HSE06@PBE run on Ga₂S₂Te (space group I4₁md, #109) finished: calculated smallest valence-to-conduction band gap at the same k-point = 2.995 eV
HSE06+SOC run on B3 zinc(II) oxide finished: calculated smallest valence-to-conduction band gap at the same k-point = 2.299 eV [expt.: band gap = 3.27 eV (zinc blende)]
HSE06@PBE run on beta-gallia, uniaxially strained by +3% along [010] finished: calculated smallest valence-to-conduction band gap at the same k-point = 3.854 eV [expt.: unstrained Ga2O3 (β, monoclinic, C2/m): smallest direct gap = 4.76 eV]
PBEsol run on In2S3 (space group Cc) finished: calculated smallest valence-to-conduction band gap at the same k-point = 1.550 eV [expt.: In2S3 (β, I41/amd): smallest direct gap = 2.03 eV (300 K, optical)]
r2SCAN run on Pd3P2S8 (space group P-3m1), -1.5% biaxial strain in the (0001) plane finished: calculated smallest valence-to-conduction band gap at the same k-point = 1.779 eV
PBE run on Ga₂InN₃ (space group P3m1, #156) finished: calculated smallest valence-to-conduction band gap at the same k-point = 0.503 eV
B3PW91 run on AuAgK₄SbAs (space group Cm, #8) finished: calculated smallest valence-to-conduction band gap at the same k-point = 2.139 eV
PBEsol run on PtSSe, ultrathin sheet, isotropic in-plane strain of +1.5% finished: calculated smallest valence-to-conduction band gap at the same k-point = 1.564 eV
WC run on HgTe (space group P3221), at 1 GPa finished: calculated smallest valence-to-conduction band gap at the same k-point = 0.614 eV [expt.: HgTe (F-43m) at ambient pressure: band gap = 0 eV (a semimetal, at an unstated temperature)]
HSE06 run on AlYSc₂O₆ (space group R3, #146) finished: calculated smallest valence-to-conduction band gap at the same k-point = 6.268 eV
HSE06+D3(BJ) run on CaCl₂ (calcium chloride) (space group Fm3̄m, #225) finished: calculated smallest valence-to-conduction band gap at the same k-point = 6.278 eV [expt.: CaCl2 (Pnnm): band gap = 10.5 eV (single crystal, XPS and quantum yield)]
HSE06@PBE run on ZnSe (zinc(II) selenide) finished: calculated smallest valence-to-conduction band gap at the same k-point = 2.363 eV [expt.: band gap = 2.71 eV (zincblende, 300 K)]
GW (G0W0@PBE) run on wurtzite zinc(II) sulfide, uniaxially strained by -3% along [112̄0] finished: calculated smallest valence-to-conduction band gap at the same k-point = 3.328 eV [expt.: unstrained ZnS (2H, P63mc): band gap = 3.91 eV (2 K, gap at Gamma)]
PBE0 run on Janus SnSSe (space group P3m1) finished: calculated smallest valence-to-conduction band gap at the same k-point = 2.586 eV
HSE06 run on MnF2 (space group P42/mnm), on the lattice of NiF2 finished: calculated smallest valence-to-conduction band gap at the same k-point = 4.960 eV, highest spin magnetic moment among all atomic sites = 4.605 μB [expt.: unstrained MnF2 (rutile, P42/mnm): band gap = 9.0 eV, ordered moment = 4.98 μB (for Mn, extrapolated to 0 K)]
PBEsol run on cubic perovskite lead metastannate (space group Pm3̄m, #221), P = 4 GPa, initial structure Pm-3m finished: calculated smallest valence-to-conduction band gap at the same k-point = 2.871 eV [expt.: PbSnO3 (Fd-3m) at ambient pressure: band gap = 2.8 eV (powder, UV-vis diffuse reflectance)]
LDA run on ordered AlTe₀.₅Se₀.₅, ultrathin sheet, using the Ga₂TeSe cell parameters finished: calculated smallest valence-to-conduction band gap at the same k-point = 1.817 eV
LDA run on GaAuS₃ (space group Cc, #9) finished: calculated smallest valence-to-conduction band gap at the same k-point = 0.353 eV
HSEsol run on ordered AlP₀.₅Sb₀.₅ (space group P4̄m2, #115) finished: calculated smallest valence-to-conduction band gap at the same k-point = 1.202 eV
GW (G0W0@PBE) run on alpha-tin(II) selenide finished: calculated smallest valence-to-conduction band gap at the same k-point = 0.988 eV [expt.: smallest direct gap = 1.05 eV (orthorhombic layered Pmcn, 300 K, polarised white-light reflection/transmission)]
PBE run on ordered Ge₀.₂Si₀.₈ (space group Imma, #74) finished: calculated smallest valence-to-conduction band gap at the same k-point = 0.491 eV
HSE06@PBE run on AgNaHI (space group P4mm), on the lattice of KNaHI finished: calculated smallest valence-to-conduction band gap at the same k-point = 2.682 eV
LDA run on Mo₂S₂SeTe (space group P3m1, #156) finished: calculated smallest valence-to-conduction band gap at the same k-point = 1.206 eV
HSE06@PBE run on Zn₃Cd₄BeSe₈ (space group Pm, #6) finished: calculated smallest valence-to-conduction band gap at the same k-point = 1.961 eV